Calculated properties

an optimally tuned hybrid with spin-orbit coupling gives MgSnP2 (I-42d) a calculated band gap of 2.25 eV.
hybrid DFT (HSE06) predicts that In2GeI8 (C2/m) has a calculated least direct gap of 2.52 eV.
r2SCAN+rVV10 gives BaCuTeF (P4/nmm) a net magnetic moment of 0.00 μB per atom.
r2SCAN+rVV10 predicts that HoMoB4 (Pbam) (remark: 4f moments left out) has a net magnetic moment of 0.00 μB per atom.
HSE06+D3 gives Ag2ZnSiTe4 (I-4) a formation energy of -0.20 eV per atom.
r2SCAN+rVV10 gives Y5Pb3 (P6_3/mcm) a formation energy of -0.76 eV per atom. Experimentally, Y5Pb3 (P63/mcm) has a formation enthalpy of -518.4 kJ/mol (high-temperature direct synthesis calorimetry).
r2SCAN, against HSE06's band edges gives substitutional bismuth on the niobium site (Bi_Nb) in Li8TaNb7O24 (R3) a defect's donor level, below the conduction-band bottom of 4.25 eV, a defect's acceptor level, above the valence-band top of 2.82 eV, a defect's deepest level, from the nearer band edge of 2.21 eV, a peak of the defect's emission of 1.93 eV and a defect's classical barrier to capture of 1.24 eV.
the study of a defect (r2SCAN, against HSE06's band edges) predicts that a nickel interstitial (Ni_i) in indium(II) sulfide (InS) (I4/mmm) has a defect's formation energy in mid-gap, under the growth that favours it of 0.91 eV and an interstitial's formation energy in mid-gap, from its element of 0.54 eV.
r2SCAN+rVV10 gives Sm2Mo2C3 (C2/m) a formation energy of -0.38 eV per atom.
DFT (r2SCAN) predicts that Mn3Al2B2 (Cmmm) (ISPIN = 1) has a bulk modulus of 228 GPa.
an estimate of Ce³⁺'s light (r2SCAN+U ΔSCF and a learned potential's force constants, scaled to measurement) predicts that Sr(N3)Cl (P2_1/m) has an estimated energy of Ce³⁺'s 5d-4f emission of 3.70 eV.
DFT (r2SCAN) predicts that TlAsSe2 (P21/c) has a volume of 29.0 Å³ per atom. In experiments on it, the volume is 27.29 Å³/atom (293 K, diffraction).
DFT (r2SCAN) gives Ti2PtAl (I4/mmm) a bulk modulus of 145 GPa.
the study of adsorption in HSE06+D4 (starting from r2SCAN's structures) gives AgS2 (1 0 0) (Pa-3) an adsorption energy of CO by HSE06+D4 of -0.65 eV.
DFT (r2SCAN) gives La3Ag5Zn6 (1 2 3) (Immm) an adsorption energy of H2O by r2SCAN of -0.86 eV, an adsorption energy of NH3 by r2SCAN of -0.94 eV and an adsorption energy of H2O less that of NH3 by r2SCAN of 0.082 eV.
DFT (r2SCAN) gives wurtzite-derived Zn3MoN4 (remark: no self-trapped carrier was found) a hole self-trapping energy of 0.00 eV.
DFT (r2SCAN) predicts that LiTiCoSi (F-43m) has a density of 5.08 g/cm³, an energy above competing phases of -16 meV/atom and a cohesive energy of 4.50 eV/atom.
DD-RSH-CAM with spin-orbit coupling gives AgCd2AlS4 (I-42m) a calculated excess of the least direct gap over the band gap by DD-RSH-CAM of 0.04 eV.
r2SCAN+rVV10 predicts that La5TcSn2 (Ibam) has a net magnetic moment of 0.00 μB per atom.
DFT (r2SCAN) gives Y3Ag3Ga8 (1 0 0) (Immm) a surface energy of 1.12 J/m².
r2SCAN+rVV10 gives AlVO3 (01-12) (R-3) a semilocal electron affinity of 3.87 eV and a semilocal ionisation energy of 4.20 eV.
DFT (r2SCAN) predicts that Cu8Ga7NbO16 (P1) has a volume of 12.0 Å³ per atom.
DFT (r2SCAN) predicts that La4Sn5Si2 (P2/m) has a formation energy of -0.75 eV per atom.
DFT (r2SCAN) gives the (011) surface of Cs2AgVS4 (Fddd) a surface energy of 0.14 J/m².